DFT results

| Compound | Symmetry | System | Theory | Volume [Å³/atom] | expt. |
|---|---|---|---|---|---|
| YScTe | P4/nmm | - | MACE-MPA-0 (machine-learned potential) | 25.1 | - |
| triclinic Bi₄O₇ | P-1 | ε_biax = -1.5% in the (100) plane | PBEsol | 15.1 | unstrained Bi4O7 (P-1): volume 15.47 Å³/atom (diffraction) |
| trigonal Hf₂ZrCN₂ | P3m1 | - | r2SCAN | 12.1 | - |
| Cs2AsCl5 | I4mm | - | PET-MAD-S 1.6 (machine-learned potential) | 34.6 | - |